Pd [Fm-3m] by SevenNet-0 (machine-learned potential) -> average volume per atom 15.5 Å^3/atom [measured: volume 14.75 Å³/atom (diffraction)]
Sn₃Ge₃N₈ [R3, no. 146], +0.8% biaxial strain in the (0001) plane by PET-MAD-S 1.6 (machine-learned potential) -> average volume per atom 13.3 Å^3/atom